Simulation summary

[PBE+D3(BJ)] Ge2SiN4 [Cc, monoclinic], at a pressure of 16 GPa: calculated energy band gap = 3.32 eV
[DFT-PBEsol] Sr6CN2Te [P4/mmm, tetragonal], same cell size and shape as Sr6CN2Se (remark: doubtful: the gap is so narrow that the bands may be crossed or inverted): calculated energy band gap = 0.10 eV
[HSE06@PBE] ZnCdTe2 [P-4m2, tetragonal], at a pressure of 3 GPa: calculated energy band gap = 1.82 eV
[DFT (r2SCAN)] SnCdO2 [Cm, monoclinic], same cell size and shape as SnGeO2: calculated energy band gap = 0.91 eV
[DFT (r2SCAN)] TiGe3O8 [C2/m], on the lattice of SnGe3O8: calculated energy band gap = 1.88 eV
[GW (G0W0@PBEsol)] ScCuS2 [P3m1, trigonal]: calculated energy band gap = 1.83 eV [measured: band gap = 2.05 eV (powder, diffuse reflection spectroscopy)]
[DFT (r2SCAN)] B20 RuSi: calculated energy band gap = 0.30 eV [measured: band gap = 0.26 eV (electrical transport)]
[DFT-PBEsol] SnSe2 [Fd-3m], on the lattice of SnS2: calculated energy band gap = 0.00 eV [measured: unstrained SnSe2 (CdI2 type (C6), P-3m1): band gap = 1.0 eV (indirect)]
[WC] TaNbO2Se2, two-dimensional crystal: calculated energy band gap = 0.00 eV
[HSE06@PBE] Ba2ZrHfO6 [P4/mmm, tetragonal]: calculated energy band gap = 5.19 eV
[hybrid DFT (HSE06)] Sr2TiSnO6 [I4/m, tetragonal], uniaxially strained by +3% along [001]: calculated energy band gap = 4.26 eV
[DFT (LDA)] Bi5SbSe4Te5 [Cm, monoclinic], (001) in-plane biaxial strain of +2.4% (remark: doubtful: the gap is so narrow that the bands may be crossed or inverted): calculated energy band gap = 0.10 eV